## orthorhombic MnFePtNi (Cmmm, #65), at 3 GPa
PET-OMat-S (machine-learned potential) results
volume: 12.0 Å³ per atom

## Pt2Al3 (P-3m1)
DFT-PBEsol results
volume: 15.9 Å³ per atom

## monoclinic SiGe5N8 (Pm, #6)
r2SCAN+D3(BJ)-ATM results
volume: 11.9 Å³ per atom

## cubic Sr2CaMoO6 (Fm-3m, #225)
DFT-PBE results
volume: 14.4 Å³ per atom
measured: Sr2CaMoO6 (P21/c): volume 13.79 Å³/atom (diffraction)

## α-quartz germanium dioxide, +3% biaxial strain in the (0001) plane
LAK results
volume: 14.5 Å³ per atom
measured: unstrained GeO2 (P3221): volume 13.53 Å³/atom (diffraction)

## rhombohedral Ta3CP2 (R32, #155)
DFT-PBEsol results
volume: 14.2 Å³ per atom

## trigonal Ge2SbInTe5 (P3m1, #156)
DFT (LDA) results
volume: 28.2 Å³ per atom

## cubic NaLaSn2O6 (Fm-3m, #225), at 2.5 GPa
SevenNet-0+D3(BJ) (machine-learned potential) results
volume: 13.1 Å³ per atom